First-principles data

formula, space group, theory, result, experiment
ZrAgNS, #31, HSE06, computed min. direct gap 2.38 eV; computed band gap in the presence of spin-orbit coupling 2.38 eV, -
AuGeNbO5, #61, r²SCAN, computed min. direct gap 1.15 eV, -
Cr3CaK4F12, #148, HSE06, computed min. direct gap 3.23 eV, -
Pd2CuRb2S4, #63, HSE06, computed min. direct gap 1.37 eV, -
AcBaGe3, #70, HSE06, computed min. direct gap 0.34 eV; mass density 6.22 g/cm^3; decomposition energy (negative if stable) -27 meV atom⁻¹, -
NaFe2Cl8, C2/m, r²SCAN+U+rVV10, computed min. direct gap 0.82 eV, -
NbTa2LaN6, #8, r²SCAN, computed min. direct gap 1.64 eV, -
ilmenite NaBiO3, R-3, HSE06, computed min. direct gap 2.73 eV; computed band gap in the presence of spin-orbit coupling 2.66 eV, optical gap 2.6 eV (at an unstated temperature)
BiHgCs, #63, HSE06, computed min. direct gap 1.11 eV; computed band gap in the presence of spin-orbit coupling 1.06 eV, -
YLaCaPo4, #8, HSE06, computed min. direct gap 1.70 eV, -
Ti2GeO5, #62, r²SCAN+U, computed min. direct gap 1.47 eV, -
Mo2NiO7, #60, r²SCAN+U+rVV10, computed min. direct gap 2.33 eV, -
alpha-Mo3Bi2O12, -, HSE06, computed min. direct gap 3.56 eV, band gap 2.88 eV
CuMg2InSe4, I-42m, HSE06, computed min. direct gap 1.86 eV, -
ordered Li2Mg1.5Hg0.5HfO5, #5, HSE06, computed min. direct gap 4.20 eV; computed band gap in the presence of spin-orbit coupling 4.05 eV, -
BaLaCoRuO6, P-1, r²SCAN+U, computed min. direct gap 1.20 eV, -